When RuPtAl2 [P4/mmm] is calculated with GGA-PBEsol, the direction-averaged ρλ is 19.81 10⁻¹⁶ Ω m², the in-plane ρ0 × λ (⊥ c) is 20.91 10⁻¹⁶ Ω m², the ρλ along the c-axis is 17.91 10⁻¹⁶ Ω m², the Poisson's ratio (Voigt–Reuss–Hill average) is 0.279, the longitudinal wave speed cL in a polycrystal is 5.856 km s⁻¹ and the transverse acoustic velocity vT in polycrystalline form is 3.241 km s⁻¹.
When MoV2C2 [R-3m] is calculated with PET-OMAD-S (machine-learned potential) (remark: without LO-TO splitting), the highest optical phonon frequency at Γ is 672 cm-1.
When RuCu2Ag [F-43m] is calculated with LDA+SOC, the density of states N(E) averaged over approximately EF ± 0.2 eV is 1.263 states/eV per atom, the highest spin moment of any atom is 1.000 μB and the maximum absolute m_orb over all atomic sites is 0.063 μB.
We ran HSE on sodium indium double tungstate [P-3m1] and found that its calculated VBM–CBM gap is 6.20 eV.
When HfZrS4 [P2/m] (-2.4% biaxial strain in the (001) plane) is calculated with r2SCAN+D3(BJ), the unit cell dimension a is 5.710 Å, the b-axis lattice constant is 3.558 Å, the cell length c is 6.354 Å, the density is 5.119 g/cm³, the nearest-neighbor distance averaged over all atoms is 2.530 Å and the shortest S–neighbor distance in the first coordination shell is 2.520 Å.
When LuTaSe4 [P2/c] is calculated with GGA-PBEsol, the volume is 23.6 A^3/atom.
When Ga7P4As3 [R3m] is calculated with GGA-PBEsol, the calculated VBM–CBM gap is 1.04 eV.
In the lab, unstrained NiSi (Pnma) shows a volume of 12.10 Å³/atom (diffraction). We ran HSE12 on orthorhombic nickel monosilicide [Pnma] (+1% uniaxial strain along [100]) and found that its volume is 11.7 A^3/atom.
When W2SO5 [P4mm] (+0.5% biaxial strain in the (110) plane) is calculated with r²SCAN (remark: without LO-TO splitting), the highest optical phonon frequency at Γ is 1053 cm-1.
When Pt3Pd [I4/mmm] is calculated with r²SCAN (remark: without LO-TO splitting), the highest optical phonon frequency at Γ is 201 cm-1.
When Ti3Ru2In3 [P-62m] is calculated with PET-MAD-S 1.6 (machine-learned potential) (remark: without LO-TO splitting), the highest optical phonon frequency at Γ is 241 cm-1.
We ran r2SCAN+D4 on KRbCa2AsSb [P4mm] and found that its static εr is 12.8.
When BaAgN2 [P4/mmm] is calculated with r²SCAN, the density of states N(E) averaged over approximately EF ± 0.2 eV is 1.067 states/eV per atom, the average electron speed at the Fermi level is 2.770 10⁵ m/s, the isotropically averaged Drude plasma energy is 3.689 eV, the ħω_p,ab is 4.044 eV, the unscreened plasma frequency along c is 2.851 eV and the direction-averaged ρλ is 11.80 10⁻¹⁶ Ω m².
When LaGa2Ge2 [I4/mmm] is calculated with HISS, the volume is 21.1 A^3/atom.
When Pb3CdSnS5 [R3m] is calculated with r²SCAN, the volume is 24.9 A^3/atom.
When α-lithium boronitride (at 10 GPa) is calculated with HSE, the lowest optical-branch frequency at the BZ center (negative for an imaginary mode) is 128.5 cm-1.
When Co2SnGe2 [P-3m1] (on the lattice of Co2GaGe2) is calculated with GGA-PBEsol, the density of states N(E) averaged over approximately EF ± 0.2 eV is 0.458 states/eV per atom, the isotropically averaged Drude plasma energy is 3.368 eV, the ħω_p,ab is 3.480 eV, the unscreened plasma frequency along c is 3.132 eV, the direction-averaged ρλ is 18.02 10⁻¹⁶ Ω m² and the in-plane ρ0 × λ (⊥ c) is 17.91 10⁻¹⁶ Ω m².
When BaPb3O4 [I4mm] (+1.5% uniaxial strain along [100], other dimensions held) is calculated with r²SCAN, the static εr is 16.9.
We ran HSE on NbWMo4 [Cmmm] and found that its ΔHf is -0.08 eV/atom.
When ZrNbAl2Ga2 [Imm2] is calculated with SCAN+rVV10, the calculated VBM–CBM gap is 0.00 eV.
We ran WC on BaYAg2 [P4/mmm] and found that its density of states N(E) averaged over approximately EF ± 0.4 eV is 0.822 states/eV per atom.
When AlInGa2As3Sb [Amm2] (+1.5% biaxial strain in the (001) plane) is calculated with HSE, the calculated VBM–CBM gap is 0.33 eV.
We ran MS2 on VRu2Hg [Fm-3m] (at 10 GPa) and found that its density of states N(E) averaged over approximately EF ± 0.2 eV is 1.081 states/eV per atom and its average electron speed at the Fermi level is 2.646 10⁵ m/s.
We ran HSE06+D3(BJ) on ZrTiVS6 [Cm] and found that its ΔHf is -1.49 eV/atom.